Simulation summary

* rock-salt zirconium(III) nitride: r2SCAN meta-GGA bulk modulus 264 GPa; vs observed: bulk modulus 248 GPa
* SrCoNiAs$_2$ in I$\bar{4}$m2: SevenNet-l3i5 (machine-learned potential) bulk modulus 55 GPa